First-principles data

| compound | symmetry | system | functional | result | lab value |
|---|---|---|---|---|---|
| TaWNbC3 | P3m1 | - | mBEEF | atomic volume 10.7 A^3/atom | - |
| β-gallium(II) sulfide | No. 194 | external pressure of 4 GPa | TASK | calculated Eg 2.17 eV | GaS (beta polytype, hexagonal, P63/mmc) at ambient pressure: band gap 2.53 eV (300 K, photomodulated reflectance) |
| YbAu3B2 | No. 191 | - | SG4 | heat of formation 0.06 eV/atom | - |
| Ga4BPAs4 | No. 44 | ε_biax = +1% in the (100) plane | vdW-DF3-opt2 | strain energy 1.841 meV atom⁻¹; average in-plane stress (tensile positive) 1.661 GPa | - |
| Hf2GaN | No. 166 | - | DFT-PBEsol | density of states within about 0.2 eV of the Fermi energy 0.351 states/eV per atom; average vF 5.177 10⁵ m/s | - |
| SrCaY2O8 | No. 8 | - | MACE-MPA-0 (machine-learned potential) | bulk modulus B0 85 GPa | - |
| Li5PS | No. 123 | - | DFT-PBEsol | elastic stiffness coefficient c13 26.52 GPa; elastic stiffness coefficient c33 73.30 GPa; elastic stiffness coefficient c44 49.94 GPa; Poisson's ratio νH in the Hill approximation 0.158; longitudinal sound velocity vl (polycrystalline) 7.560 km s⁻¹; transverse elastic wave velocity in the polycrystal 4.816 km s⁻¹ | - |
| BaCu2O2 | No. 141 | ε_biax = +2% in the (001) plane | optB88-vdW | calculated minimum vertical band gap 1.466 eV | - |
| Cs5CoSO2 | No. 123 | - | MS1 | maximum atom-resolved spin moment 1.780 μB | - |
| Hf2OCl5 | No. 139 | ε_biax = +1% in the (001) plane | DFT-PBEsol | atomic volume 27.3 A^3/atom | - |
| C4H6As10 | P21/c | at 2 GPa | HSE06+D3(BJ) | calculated minimum vertical band gap 0.252 eV | - |
| HfCo2Ni2In3 | No. 115 | - | DFT-PBEsol | density of states within about 0.2 eV of the Fermi energy 0.812 states/eV per atom; spin polarization P close to the Fermi level -16.12 %; maximum atom-resolved spin moment 0.403 μB | - |
| Ag2ZnSiSSe3 | No. 8 | - | DFT-PBEsol | electron band mass 0.10 mₑ | - |
| CO2 | Pa-3 | at 2 GPa | HSE06+D3 | calculated Eg 8.78 eV | - |
| V2Pt3 | Immm | at 3 GPa | BEEF-vdW | atomic volume 14.5 A^3/atom | - |
| Ba2ZnAl | No. 44 | - | hybrid DFT (HSE06) | lowest ω_opt(Γ) (< 0 if imaginary) 46.87 cm⁻¹ | - |
| SrAuIn3 | No. 107 | - | HSEsol | atomic volume 25.5 A^3/atom | - |
| TiFeN | P4/nmm | - | SevenNet-l3i5 (machine-learned potential) | elastic stiffness coefficient c44 94.59 GPa; Poisson's ratio νH in the Hill approximation 0.258; longitudinal sound velocity vl (polycrystalline) 7.364 km s⁻¹; transverse elastic wave velocity in the polycrystal 4.206 km s⁻¹; Debye temperature from elastic constants 634.1 K | - |
| NaCa2Fe2N3 | No. 9 | - | DFT-PBEsol | atomic volume 14.1 A^3/atom | - |
| ordered Si0.2Ge0.8 | No. 166 | ε_biax = -1% in the (11-20) plane | vdW-DF-C09 | calculated minimum vertical band gap 0.184 eV | Si0.2Ge0.8 (hexagonal (lonsdaleite, 2H) random alloy, P63/mmc): band gap 0.57 eV (nanostructure, 4 K, photoluminescence) |
| Ta2RuC | No. 194 | external pressure of 15 GPa | DFT (LDA) | density of states within about 0.2 eV of the Fermi energy 0.531 states/eV per atom | - |
| LiHfRhSn | F-43m | - | DFT (LDA) | electron band mass 2.83 mₑ | - |
| ordered Ti2Te2.5S0.5 | No. 12 | at the lattice parameters of Zr4Te5S | DFT (r2SCAN) | average nearest-neighbor distance 2.632 Å | - |
| HfTiZr2Se2Te6 | No. 1 | - | rVV10 | atomic volume 29.3 A^3/atom | - |